formula  symmetry  case  measured  theory  remark  result
orthorhombic Cd2Zn2S3Se  Amm2, no. 38  I atom occupying a S lattice site (site 2 of 2), 1 in 12  -  r²SCAN+D3(BJ)-ATM  -  computed widest gap in the density of states around EF 1.459 eV; computed E_LUMO − E_HOMO 0.000 eV
B11 TiAg  -  Mn atom occupying a Ti lattice site, 1 in 16  -  HSE06 hybrid DFT  doubtful: the cells may be in different spin or electronic states, so their differences needn't come from the stated change  energy of substitution 0.69 eV
monoclinic PdPtIn2F12  C2/m, no. 12  -  -  SG4  doubtful: it includes the strain energy of another functional's geometry  enthalpy of formation -1.66 eV/atom
tetragonal La2RuAgC  P4/mmm, no. 123  neutral La-on-Ru antisite defect, 30-atom cell, from the pure elements  -  r²SCAN+SOC  doubtful: it includes the strain energy of another functional's geometry  formation energy 3.39 eV
ScHf5N6  C2/m  neutral Sc-on-Hf antisite (site 2 of 3), 36-atom cell, from the pure elements  -  r2SCAN meta-GGA  doubtful  formation energy -1.03 eV
cubic Cu2ZnO4  Fd-3m, no. 227  -  -  r2SCAN meta-GGA  -  computed band gap 0.28 eV
monoclinic Ga3Al5As8  Pm, no. 6  Cd atom occupying an Al lattice site (site 2 of 5), 1 in 10  -  DFT (PBEsol)  -  computed widest gap in the density of states around EF 0.906 eV; computed E_LUMO − E_HOMO 0.000 eV
V4Cr5  I4/mmm  (110) surface, 12.2 Å film  -  mBEEF  -  WF 4.80 eV
orthorhombic Sr3Cu2Ge3  Cmcm, no. 63  (010) facet, 11.4 Å film  -  WC  -  WF 3.08 eV
perovskite KVF3  Pm-3m  neutral F vacancy, 40-atom cell  -  RS-DDH  not the ground state  computed widest gap in the density of states around EF 4.007 eV; computed E_LUMO − E_HOMO 4.007 eV; net μ_spin per cell 25 μB; maximum site-projected spin moment 2.489 μB
trigonal Li2ZnSi  P-3m1, no. 164  Ga atom occupying a Zn lattice site, 1 in 18  -  DFT (PBEsol)  doubtful  energy of substitution 0.12 eV
tetragonal CaAg2GaS4  I-42m, no. 121  Te atom occupying a S lattice site, 1 in 16  -  r2SCAN meta-GGA  -  energy of substitution 0.83 eV
tetragonal YScN2  I4_1/amd, no. 141  (110) facet, 9.9 Å film  -  PET-OMAD-S+D3(BJ) (machine-learned potential)  -  γ_surf 2.90 J/m²
monoclinic FeBi2HfO6  P2_1/c, no. 14  Pb atom occupying a Bi lattice site, 1 in 8  -  HSE06 hybrid DFT  doubtful: it includes the strain energy of another functional's geometry  energy of substitution 0.14 eV
monoclinic V5Pd  C2/m, no. 12  (110) facet, 11.4 Å film  -  r2SCAN meta-GGA  -  γ_surf 2.67 J/m²
chalcopyrite CuBSe2  -  -  -  r²SCANh  -  computed widest gap in the density of states around EF 2.332 eV; computed E_LUMO − E_HOMO 2.332 eV
Zr2SiGeO8  I-4m2  -  -  mBJ  doubtful  electron band mass 3.56 m0
rutile SnO2  P42/mnm  Cr substituting for Sn, 1 in 8  -  HSE06 hybrid DFT  -  computed E_LUMO − E_HOMO 2.248 eV; net μ_spin per cell 2 μB; maximum site-projected spin moment 1.878 μB
RbTlIn2I4  P2/m  -  -  optB88-vdW  -  enthalpy of formation -1.12 eV/atom
monoclinic ZnCd5Se3S3  Pm, no. 6  -  -  HLE17  -  electron band mass 0.18 m0
tetragonal V2CuAl  P4/mmm, no. 123  -  -  HISS  -  average DOS within approximately ±0.4 eV of the Fermi level 0.596 states/eV per atom
Mn2Sb2O7  Fd-3m  -  a = 10.12 Å (X-ray powder diffraction)  r2SCAN meta-GGA  not the ground state  a-axis lattice constant 10.15 Å
Mg4PdAl  -  slab model of the (100) surface, about 10 Å thick, with Ag for the outermost Mg  -  r2SCAN meta-GGA  -  WF 4.36 eV
Bi2Ge3O9  P63/m  Ir substituting for Ge, 1 in 6  -  SevenNet-0 (machine-learned potential)  -  energy of substitution 4.21 eV